Formula & Space group & System & Functional & Remark & Result & observed \\
\hline
AlIn$_{3}$O$_{6}$ & R3, #146 & +0.75% uniaxial strain along [1-100] & GGA-PBEsol & - & lattice parameter a 5.363 angstrom; c-axis length 14.04 angstrom; volumetric mass density 6.694 g/cm3; average nearest-neighbor distance ⟨d$_{NN}$⟩ 1.997 angstrom; minimum distance from Al to its nearest neighbors 1.914 angstrom; maximum distance from Al to its first-shell neighbors 1.989 angstrom & - \\
cubic SrTiO3 & Pm-3m & -3% biaxial strain in the (001) plane & GGA-PBE & without LO-TO splitting & highest optical phonon frequency at Γ 583 1/cm & unstrained SrTiO3 (cubic perovskite, Pm-3m): highest zone-centre phonon = 546 cm⁻¹ (earlier experimental reports) \\